DFT results

compound, space group, case, method, remark, result, expt.
orthorhombic Ca3Mg4Si4, No. 71, -, DFT (PBEsol), -, density 2.32 g cm⁻³; DOS(E_F) 0.15 per eV per atom, -
Be-doped diamond (C) grown at 1100 °C with a dopant concentration of 10^19.6 cm⁻³, -, -, VASP (PBEsol), -, log10 of the hole concentration in cm⁻³ 11.66; chemical-potential supersaturation 3.57 eV, -
cubic ZnPo (zinc polonide), No. 216, (331) face, r2SCAN+rVV10, may be polar, surface formation energy 0.5 J/m2, -
threefold vacancy beside Ti and Mg in HfO2 at Δμ(O) = −2 eV, -, -, "Our DFT code (r2SCAN, Freysoldt)", -, correlation energy (U) 0.739 eV; E_binding 2.30 eV, -
"magnesium-doped c-GaN with a doping level of 10^15.2 cm⁻³, grown in 10^0 bar of hydrogen at 800 °C (anion share 1) and post-annealed at 800 °C", -, -, VASP (PBEsol with hybrid band edges), "hydrogen from H2 or its compound with the anion, whichever gives it the lower chemical potential", acceptor binding energy 0.127 eV, -
rhombohedral BaNb2O3(PO4)2, No. 167, -, r2SCAN meta-GGA, -, V/N 14 Å³/atom, -
cubic ZnIr2S4, No. 227, -, HSE06 hybrid DFT, -, calculated band gap 2.1 eV, -
HeTi8C4, R-3m, -, r2SCAN meta-GGA, -, density 4.40 g cm⁻³; E_coh per atom 5.70 eV per atom; DOS(E_F) 0.704 per eV per atom, -
NaAlF4, C2/m, -, r2SCAN meta-GGA, -, V/N 14 Å³/atom, NaAlF4 (Cmcm): volume 11.84 Å³/atom (diffraction)
monoclinic Nb2MoO6(SeO4)2, No. 5, -, HSE06+D3, -, magnetization M 0.0 Bohr magnetons per atom, -
rhombohedral HgSnF6, No. 148, -, r2SCAN meta-GGA, -, formation energy from the elements -2.3 eV per atom, -
cubic RhH2 (rhodium dihydride), No. 225, -, r2SCAN+rVV10, -, V/N 7 Å³/atom, -
hexagonal LiGaGe, No. 186, (11-20) face, DFT (PBE), -, surface formation energy 0.6 J/m2, -
tetragonal NaRu2P2, No. 139, -, r2SCAN+rVV10, -, magnetization M 0.0 Bohr magnetons per atom, -
L21 Co2HfGa, -, -, r2SCAN meta-GGA, -, "largest atom-resolved magnetic moment 1.21 Bohr magnetons; magnetisation μ_0M 0.00 T; absolute value of the spin polarization at E_F 0.0 %; lowest energy among non-FM spin configurations, referenced to FM -54 meV per magnetic atom", saturation moment per atom 0.135 μB (L2_1)
tetragonal ThNI (thorium nitride iodide), No. 129, -, r2SCAN+rVV10, -, density 7.92 g cm⁻³; ΔE vs. competing phases -370 meV/atom; E_coh per atom 6.26 eV per atom, -